First-principles data

With GGA-PBE, we obtain for a neutral Ge-on-Si antisite defect (next to 1 Ge and 3 Si) in GeSi3 (P3m1) (under -1.5% of biaxial strain in the (0001) plane, 36-atom cell) a mean outward shift of the defect site's first shell of neighbours of 0.042 Å and a largest shift of a host atom of 0.048 Å. With rSCAN, we obtain for NaCl-type LuBi (remark: doubtful: it includes the strain energy of another functional's geometry) a formation energy of -0.9 eV per atom. Calculations on the (11-20) surface of InGaAlP3 (P3m1) (5.9 Å film) with r²SCAN yield an ionization potential of 5.7 eV. With LDA, we obtain for a neutral Si vacancy in alpha-cristobalite SiO2 (24-atom cell) a net spin moment of the cell of 4 μB and a largest spin moment on one atom of 0.764 μB. With BLYP, we obtain for a neutral Zr-on-Na antisite defect (site 2 of 2) in Na3ZrF8 (Cmcm) (24-atom cell, from the pure elements) (remark: doubtful: it includes the strain energy of another functional's geometry) a formation energy of -7.5 eV. With PBE+D3(BJ), we obtain for the (11-20) surface of MgZn3O4 (P3m1) (4.9 Å film) an electron affinity of 3.4 eV. With optB86b-vdW, we obtain for 1T-TiSe2 a density of states within about 0.2 eV of the Fermi level of 0.316 states/eV per atom and a mean Fermi velocity of 4.171 10⁵ m/s. With GGA-PBE, we obtain for Mg-site Zn (12-fold site) in Mg17La2 (P6_3/mmc) (1 in 34) a lattice constant a of 10.33 Å, a lattice constant c of 10.10 Å, a mean distance from the doped site to its 12 nearest neighbours of 3.184 Å and a change in volume per atom of -1.169 %. Calculations on a two-dimensional crystal of ScCl3 with GGA-PBE yield a theoretical band gap of 3.9 eV. With GGA-PBEsol, we obtain for ZnCl2 (I-42d) a volume of 25 Å³ per atom. Experimentally, ZnCl2 (P21/c) has a volume of 25.10 Å³/atom (diffraction). With SevenNet-0 (machine-learned potential), we obtain for SnGe2C3 (P3m1) a volume of 14 Å³ per atom. Calculations on Ti-site Fe in BaSrTi2O6 (Pm) (1 in 8) with PBEsol+U (remark: doubtful) yield a theoretical widest gap near the Fermi level of 1.119 eV. Experimentally, Ba0.5Sr0.5TiO3 (alloy, Pm-3m) has an optical gap of 3.96 eV (film). With RPBE, we obtain for the (100) surface of HfVNiSi2 (I-4m2) (7.5 Å film) a density of states within about 0.2 eV of the Fermi level of 0.899 states/eV per atom. With vdW-DF-cx, we obtain for the (010) surface of AlTaN2O (Cc) (6.1 Å film) an electron affinity of 3.5 eV. Calculations on the (100) surface of LaZnSbO (P4/nmm) (8.5 Å film) with GGA-PBE yield an ionization potential of 3.0 eV. Calculations on a two-dimensional crystal of In2TeSe (R3m) (3 layers) with r²SCAN+D3(BJ) yield a mean electron effective mass of 0.15 electron masses.